Simulation summary

[PET-MAD-S 1.6 (machine-learned potential)] NaCl-type InP, -1% biaxial strain in the (001) plane: volume = 20.4 Å³ per atom; vs experiment: unstrained InP (F-43m): volume 25.41 Å³/atom (diffraction)
[r2SCAN+D3(BJ)] H2TeAsF5 in P21 (remark: doubtful: the cells may differ in a second way, such as a distortion that only some of them made, so their differences needn't come from the stated change): volume = 15.6 Å³ per atom
[DFT-PBEsol] CuMnO2 in P-1: volume = 11.2 Å³ per atom; vs experiment: CuMnO2 (C2/m): volume 11.38 Å³/atom (diffraction)
[rVV10] C10H16N2O2 in P-1, at 1 GPa: volume = 7.6 Å³ per atom; vs experiment: C10H16N2O2 (P-1) at ambient pressure: volume 8.25 Å³/atom (150 K, diffraction)
[DFT-PBEsol] Nb3Ru4Zn in R-3m: volume = 14.9 Å³ per atom
[PET-OMat-S (machine-learned potential)] Pt3Sr4P in #25: volume = 27.3 Å³ per atom
[DFT-PBEsol] ordered Ta2In0.5Ga0.5 in #12, +1% biaxial strain in the (001) plane: volume = 17.8 Å³ per atom
[DFT-PBEsol] CaF2-type Al2Pt: volume = 17.1 Å³ per atom; vs experiment: volume 17.20 Å³/atom (diffraction)
[DFT-PBEsol] FePbIn2Cl6 in #148, -0.8% uniaxial strain along [11-20]: volume = 27.0 Å³ per atom
[r2SCAN+D3(BJ)] Te2O3F2 in #2, +3.6% uniaxial strain along [100]: volume = 14.4 Å³ per atom
[SevenNet-0 (machine-learned potential)] InFe2Ti in #123 (remark: doubtful: it relaxed to a cell whose proportions differ from the given one's by over 8%): volume = 14.5 Å³ per atom
[rev-vdW-DF2+U] GeSnO3 in #221: volume = 13.2 Å³ per atom
[DFT (r2SCAN)] Co2PtAl3 in P4/mmm: volume = 12.3 Å³ per atom
[hybrid DFT (HSE06)] CsGeO6Cl in #149, -1.6% uniaxial strain along [11-20]: volume = 14.5 Å³ per atom
[DFT-PBEsol] PbAgSeF in #129: volume = 19.5 Å³ per atom
[DFT-PBEsol] Cu4Hg2SiGeS4Se4 in P1, -1.6% biaxial strain in the (010) plane: volume = 20.4 Å³ per atom
[BLYP] ordered Sn0.5Ge0.5 in #51: volume = 32.5 Å³ per atom
[DFT (r2SCAN)] CuPtCo3 in #160, at 2.5 GPa: volume = 12.0 Å³ per atom
[DFT-PBEsol] Al2MgSe4 in #39: volume = 24.9 Å³ per atom
[rev-vdW-DF2] ZnSn2MgO4 in #25: volume = 18.2 Å³ per atom
[optB88-vdW] BiTeF in #186: volume = 27.8 Å³ per atom
[DFT-PBEsol] Bi2ZrTi3P2 in #187, at 5 GPa: volume = 18.3 Å³ per atom
[r2SCAN+rVV10] Ni2YbGe2 in #139: volume = 15.7 Å³ per atom
[DFT (r2SCAN)] CdTa4C2As in #187: volume = 15.0 Å³ per atom